Simulation summary

| Compound | Symmetry | Functional | Volume in a learned potential, at its own relaxed structure [Å³ per atom] | Formation energy in a learned potential, at its own relaxed structures [eV per atom] | Energy above rivals in a learned potential, at its own relaxed structures [meV per atom] | experiment |
|---|---|---|---|---|---|---|
| PaCoGaH2 | P-6m2 | the learned potential PET-OMATPES, at its own relaxed structure and not DFT's | 11.90 | -0.277 | 118 | - |
| CaLa2NiO6 | P21/c | the learned potential PET-OMATPES, at its own relaxed structure and not DFT's | 12.80 | -2.811 | 23 | - |
| Ta<sub>7</sub>WBTe | Cmcm, no. 63 | the learned potential PET-MAD, at its own relaxed structure and not DFT's | 17.45 | -0.241 | 50 | - |
| Ba<sub>2</sub>Ni<sub>2</sub>PN | Pnma, no. 62 | the learned potential PET-OMATPES, at its own relaxed structure and not DFT's | 19.82 | -0.673 | 139 | - |
| AuRuC3N3 | C2/m | the learned potential PET-MAD, at its own relaxed structure and not DFT's | 15.24 | 0.472 | 478 | - |
| Mn3Pd3As2 | P-62m | the learned potential PET-OMATPES, at its own relaxed structure and not DFT's | 16.11 | -0.450 | 69 | - |
| RbNpO<sub>4</sub> | P4/nmm, no. 129 | the learned potential PET-OMATPES, at its own relaxed structure and not DFT's | 16.51 | -2.530 | 136 | - |
| Mo<sub>3</sub>Ni<sub>3</sub>Ge<sub>2</sub>Si | P-62m, no. 189 | the learned potential PET-OMATPES, at its own relaxed structure and not DFT's | 13.07 | -0.254 | 52 | - |
| RbBaC6I | P3m1 | the learned potential PET-MAD, at its own relaxed structure and not DFT's | 19.17 | -0.451 | 59 | - |
| BeCoSiO<sub>4</sub> | I-4, no. 82 | the learned potential PET-OMATPES, at its own relaxed structure and not DFT's | 10.22 | -2.421 | 60 | - |
| MoP<sub>2</sub>O<sub>8</sub> | P1, no. 1 | the learned potential PET-MAD, at its own relaxed structure and not DFT's | 13.90 | -2.141 | 32 | - |
| Hf<sub>4</sub>HgF<sub>2</sub> | P-3m1, no. 164 | the learned potential PET-MAD, at its own relaxed structure and not DFT's | 18.76 | -1.420 | 108 | - |
| YRh<sub>4</sub>Be<sub>4</sub> | P4/nmm, no. 129 | the learned potential PET-MAD, at its own relaxed structure and not DFT's | 12.88 | -0.629 | 64 | - |
| Ba<sub>3</sub>B<sub>2</sub>O<sub>6</sub> | C2/c, no. 15 | the learned potential PET-MAD, at its own relaxed structure and not DFT's | 16.26 | -3.061 | -98 | - |
| EuNi<sub>2</sub>Pt<sub>3</sub>H<sub>4</sub> | P3m1, no. 156 | the learned potential PET-OMATPES, at its own relaxed structure and not DFT's | 11.58 | -0.287 | 89 | - |
| CrN | R-3m, no. 166 | the learned potential PET-OMATPES, at its own relaxed structure and not DFT's | 9.06 | -0.818 | 21 | CrN (Fm-3m): volume 8.92 Å³/atom (diffraction), formation enthalpy -0.637 eV/atom (298 K) |
| PdZrF6 | R-3 | the learned potential PET-OMATPES, at its own relaxed structure and not DFT's | 14.90 | -3.005 | 53 | - |
| Ag<sub>2</sub>RuVO<sub>6</sub> | R-3, no. 148 | the learned potential PET-OMATPES, at its own relaxed structure and not DFT's | 12.23 | -1.267 | 27 | - |
| PrMg<sub>3</sub>Bi<sub>4</sub> | P-3m1, no. 164 | the learned potential PET-OMat, at its own relaxed structure and not DFT's | 31.13 | -0.302 | 42 | - |
| K<sub>3</sub>CuBe<sub>2</sub>As<sub>3</sub> | P-62m, no. 189 | the learned potential PET-MAD, at its own relaxed structure and not DFT's | 23.18 | -0.443 | 61 | - |
| Li<sub>2</sub>Ti<sub>3</sub>Ag<sub>5</sub> | P4/nmm, no. 129 | the learned potential PET-MAD, at its own relaxed structure and not DFT's | 17.17 | -0.069 | 35 | - |
| LaTh<sub>2</sub>FeSb<sub>6</sub> | C2, no. 5 | the learned potential PET-OMATPES, at its own relaxed structure and not DFT's | 28.45 | -0.816 | 60 | - |
| Li<sub>2</sub>Cu<sub>5</sub>S<sub>5</sub> | P3m1, no. 156 | the learned potential PET-MAD, at its own relaxed structure and not DFT's | 15.76 | -0.542 | 42 | - |
| RbPbCl<sub>3</sub> | Cmmm, no. 65 | the learned potential PET-MAD, at its own relaxed structure and not DFT's | 28.62 | -1.674 | 94 | - |
| Li<sub>2</sub>Cu<sub>2</sub>MgO<sub>4</sub> | C2/m, no. 12 | the learned potential PET-MAD, at its own relaxed structure and not DFT's | 9.35 | -1.570 | 109 | - |
| KBiF₆ | C2/c, #15 | the learned potential PET-MAD, at its own relaxed structure and not DFT's | 19.80 | -2.371 | 23 | KBiF6 (P-4c2): volume 17.33 Å³/atom (diffraction) |
| KCuCoS<sub>3</sub> | Cmcm, no. 63 | the learned potential PET-OMATPES, at its own relaxed structure and not DFT's | 18.82 | -0.581 | 136 | - |
| RbSc<sub>2</sub>F<sub>7</sub> | P4/mmm, no. 123 | the learned potential PET-MAD, at its own relaxed structure and not DFT's | 17.69 | -3.987 | 97 | - |
| K<sub>6</sub>Fe<sub>2</sub>Ge<sub>5</sub>As<sub>7</sub> | P3m1, no. 156 | the learned potential PET-OMATPES, at its own relaxed structure and not DFT's | 25.67 | -0.385 | 66 | - |
| Li2Co2P3O11 | P1 | the learned potential PET-OMATPES, at its own relaxed structure and not DFT's | 11.92 | -2.139 | 30 | - |
| KNaV2O4 | R-3m | the learned potential PET-OMATPES, at its own relaxed structure and not DFT's | 11.32 | -2.322 | 24 | - |
| Na<sub>5</sub>Bi<sub>4</sub>Se<sub>9</sub> | C2/m, no. 12 | the learned potential PET-OMATPES, at its own relaxed structure and not DFT's | 26.69 | -0.861 | 19 | - |